First-principles data

At the r2SCAN meta-GGA level, the Ge1 Si5 (010) surface in P2_1/m (5.8 Å film, hydrogen-capped) shows an electron affinity of 3.22 eV.
According to DFT-LDA, the Ge1 Ir1 Ti1 (010) surface in Pnma (7.9 Å film) has an electron affinity of 4.44 eV.
At the DFT-LDA level, the ordered Ba0.5Ca1.5Ge (110) surface in Pmc2_1 (8.6 Å film) shows an electron affinity of 2.52 eV.
According to HSE06 hybrid DFT, the Cd1 Hg2 S4 Zn1 (100) surface in I-42m (11.5 Å film) has an electron affinity of 5.24 eV.
At the HSE06 hybrid DFT level, the (111) surface of Tl2PtCl6 in Fm-3m (16.8 Å film) shows an electron affinity of 4.55 eV.
According to HSE06 hybrid DFT, the As1 Hf1 P1 (100) surface in P4/nmm (3.6 Å film) has an electron affinity of 4.50 eV.
According to HSE06 hybrid DFT, the (100) surface of La2FeAlO6 in I4/m (8.1 Å film) (remark: not the ground state) has an electron affinity of 3.15 eV.
At the HISS level, the Cd1 Hg4 Se1 Te4 (010) surface in Imm2 (9.1 Å film) shows an electron affinity of 4.17 eV.
At the HSE06 hybrid DFT level, the As1 Bi3 Se3 (010) surface in P2_1/m (4.2 Å film) shows an electron affinity of 4.20 eV.
At the DFT (PBEsol) level, Sc_Ca in a sheet of Ca1 O6 S2 (1 in 4) shows an electron affinity of 2.51 eV.
In the lab, SnSe (orthorhombic (GeS-type, Pnma)) shows an electron affinity of 4.03 eV ((100) face, photoemission plus optical absorption). According to MS2, an atomically thin sheet of alpha-SnSe (3 layers) has an electron affinity of 3.67 eV.
According to HSE06@PBE, the Hg1 K1 Se1 (001) surface in C2/m (7.2 Å film) has an electron affinity of 2.20 eV.
According to rev-vdW-DF2, the Br6 K3 La1 (11-20) surface in R-3 (16.5 Å film) has an electron affinity of 2.78 eV.
At the DFT-LDA level, an atomically thin sheet of Pt1 Se8 Sn2 Zr1 in C2 (2 layers) shows an electron affinity of 5.28 eV.
According to r2SCAN+rVV10, the (001) surface of FeRhS4 in P21/c (11.0 Å film) has an electron affinity of 4.81 eV.
At the HSE12+SOC level, the (010) surface of Li2NbO3 in C2/m (13.2 Å film) shows an electron affinity of 2.38 eV.